formula; symmetry; case; lab value; theory; remark; result
C6H4AgN5; P-1, triclinic; p-type carriers; -; r²SCAN + SOC; The holes are so heavy that they may hop rather than move in bands, which the calculation assumes; "maximum S²σ/τ at 300 K 9.2 ×10¹⁰ W/(m K² s); maximum S²σ/τ at 600 K 9.7 ×10¹⁰ W/(m K² s); maximum S²σ/τ at 900 K 7.9 ×10¹⁰ W/(m K² s)"
Cu2FeInSe4; I-42m; at 300 K; -; r²SCAN; -; "cutoff frequency for 50% of the phonon heat transport in 100 nm grains 41 1/cm; cutoff frequency for 90% of the phonon heat transport in 100 nm grains 95 1/cm"
indium tin oxide (In3SnO6); R-3, rhombohedral; -; -; r²SCAN; may be too low, without LO-TO splitting; maximum phonon frequency 587 1/cm
gallium aluminum oxide (GaAlO2); R-3m, rhombohedral; -; -; HSE06 + SOC; -; "undoped conductivity σ along lattice vector a divided by scattering time τ at 300 K 2.1 ×10¹⁸ per Ω m s; undoped conductivity σ along lattice vector a divided by scattering time τ at 600 K 12 ×10¹⁸ per Ω m s; undoped conductivity σ along lattice vector a divided by scattering time τ at 900 K 25 ×10¹⁸ per Ω m s; c-axis electrical conductivity per relaxation time σ/τ of the undoped material at 300 K 0.17 ×10¹⁸ per Ω m s; c-axis electrical conductivity per relaxation time σ/τ of the undoped material at 600 K 0.71 ×10¹⁸ per Ω m s; c-axis electrical conductivity per relaxation time σ/τ of the undoped material at 900 K 1.3 ×10¹⁸ per Ω m s"
Ga4AsP3; P-43m; -; -; r²SCAN; -; low-frequency dielectric constant 11.8
cubic magnesium peroxide; -; CB electrons; -; r²SCAN + SOC; -; "Seebeck coefficient at 900 K and a carrier concentration of 1e+18 cm⁻³ -897 μV K⁻¹; Seebeck coefficient at 900 K and a carrier concentration of 1e+19 cm⁻³ -699 μV K⁻¹; Seebeck coefficient at 900 K and a carrier concentration of 1e+20 cm⁻³ -500 μV K⁻¹; Seebeck coefficient at 900 K and a carrier concentration of 1e+21 cm⁻³ -301 μV K⁻¹"
cubic lutetium dihydride; -; -; resistivity = 9.3 μΩ cm (cubic fluorite, 295 K, four-probe resistivity); r²SCAN; -; electron-phonon resistivity at 300 K 14.0 uOhm cm
mercury cadmium telluride (HgCd3Te4); P-43m, cubic; CB electrons; -; HSE06 + SOC; -; "Seebeck coefficient at 300 K and a carrier concentration of 1e+18 cm⁻³ -170 μV K⁻¹; Seebeck coefficient at 300 K and a carrier concentration of 1e+19 cm⁻³ -53 μV K⁻¹"
Bi2Sr2O2S3; C2/m, monoclinic; -; -; r²SCAN + SOC; -; "intrinsic conductivity normalised by the scattering time τ along the axis of highest σ at 900 K 0.0045 ×10¹⁸ per Ω m s; undoped electrical conductivity normalised by relaxation time τ (second principal axis, 900 K) 0.0027 ×10¹⁸ per Ω m s; undoped σ/τ along the least conducting axis at 900 K 0.00051 ×10¹⁸ per Ω m s"
RbCaN3H6; C2/c, monoclinic; -; -; HSE; -; "electronic part of the relative permittivity (εel) 2.61; real part of the refractive index 1.62; birefringence magnitude 0.081; sub-bandgap reflectance 0.056; αel 10.8 Å³ per formula unit"
barium bismuth iron sulfide (Ba2BiFeS5); Pnma, orthorhombic; -; -; r²SCAN+rVV10; -; "shortest Fe–S distance 2.20 Å; shortest Bi–S distance 2.55 Å; shortest Ba–S distance 3.24 Å"
SmMoO4Cl; C2/m; -; -; r²SCAN; -; "wavenumber ν̃ of the most intense IR line 905 1/cm; intensity of the strongest IR band 1462 km/mol; IR intensity summed over all modes 5416 km/mol; highest polar LO phonon frequency 997 1/cm"